Computed values

r2SCAN+DMFT at 600 K, paramagnetic gives TiTaN [P3m1, No. 156] a m*/m_DFT from DMFT of 1.07, a DMFT instantaneous local magnetic moment of 1.468 μB and a paramagnetic DMFT band gap of 0.0 eV.
PBEsol+DMFT at 600 K, paramagnetic gives Ti3ON [R3c, No. 161] a m*/m_DFT from DMFT of 1.19, a Sommerfeld coefficient γ per formula unit from DMFT of 9.7 mJ/(mol K²), a DMFT instantaneous local magnetic moment of 1.536 μB, a long-time local moment from DMFT of 0.09 μB and a paramagnetic DMFT band gap of 0.0 eV.
PBEsol+DMFT at 600 K, paramagnetic predicts that cubic perovskite BaNbO3 [Pm-3m] has a m*/m_DFT from DMFT of 1.26, a Sommerfeld coefficient γ per formula unit from DMFT of 4.5 mJ/(mol K²), a highest DMFT-calculated instantaneous local moment along the quantization axis of 1.49 μB, a largest PM-state long-lived site magnetic moment along one axis calculated with DMFT of 0.19 μB and a paramagnetic DMFT band gap of 0.0 eV.
PBEsol+DMFT at 600 K, paramagnetic predicts that Rb2LaNb2O7 [Cmcm] has a m*/m_DFT from DMFT of 1.28, a Sommerfeld coefficient γ per formula unit from DMFT of 3.7 mJ/(mol K²), a DMFT instantaneous local magnetic moment of 1.426 μB, a long-time local moment from DMFT of 0.15 μB and a paramagnetic DMFT band gap of 0.0 eV.
PBEsol+DMFT at 600 K, paramagnetic gives ZnTi4N3 [P63/mmc] a m*/m_DFT from DMFT of 1.18, a Sommerfeld coefficient γ per formula unit from DMFT of 12.4 mJ/(mol K²), a DMFT instantaneous local magnetic moment of 1.557 μB, a long-time local moment from DMFT of 0.14 μB and a paramagnetic DMFT band gap of 0.0 eV.
PBEsol+DMFT at 600 K, paramagnetic gives Ba6Re2ON6 [R-3, No. 148] a m*/m_DFT from DMFT of 1.04, a Sommerfeld coefficient γ per formula unit from DMFT of 25.4 mJ/(mol K²), a DMFT instantaneous local magnetic moment of 1.636 μB, a long-time local moment from DMFT of 0.20 μB and a paramagnetic DMFT band gap of 0.0 eV.
PBEsol+DMFT at 600 K, paramagnetic predicts that NaV2O5 [Pmmn] has a m*/m_DFT from DMFT of 1.86, a Sommerfeld coefficient γ per formula unit from DMFT of 10.2 mJ/(mol K²), a highest DMFT-calculated instantaneous local moment along the quantization axis of 1.52 μB, a largest PM-state long-lived site magnetic moment along one axis calculated with DMFT of 0.36 μB and a PM-phase electronic gap within DMFT of 0.0 eV. Experimentally, it has an optical gap of 0.9 eV (single crystal, 300 K, ellipsometry).